First-principles data

compound & space group & case & functional & workfunction [eV] & measured \\
\hline
tetra-auricupride (AuCu) & - & (110) surface, 10.3 Å thin film & GGA-PBE & 4.8 & - \\
hafnium digermanide & - & slab model of the (001) surface, t ≈ 9 Å, outermost Hf atoms replaced with Lu & GGA-PBEsol & 3.9 & - \\
Fe2CoAg & Pmmm & (110) surface, 8.6 Å film & GGA-PBE & 4.7 & - \\
(110) γ-TiCu surface & - & 4.4 Å thin film & GGA-PBE & 4.2 & - \\
(0001) trigonal LiAg$_{2}$ surface & P$\bar{3}$m1, no. 164 & 20.6 Å thin film & GGA-PBE & 4.0 & - \\
(100) tetragonal Ni$_{3}$IrGe$_{2}$Si$_{2}$ surface & I4mm, no. 107 & 11.6 Å thin film & r2SCAN meta-GGA & 4.8 & - \\
cobalt monoaluminide & - & slab model of the (110) surface, t ≈ 10 Å, outermost Al atoms replaced with Ti & GGA-PBEsol & 4.7 & - \\
(010) monoclinic GST-225 surface & Cm, no. 8 & 9.0 Å thin film & r2SCAN meta-GGA & 4.8 & Ge2Sb2Te5 (metastable rock salt, Fm-3m): work function 5.1 eV (film, (111) face, laser photoemission) \\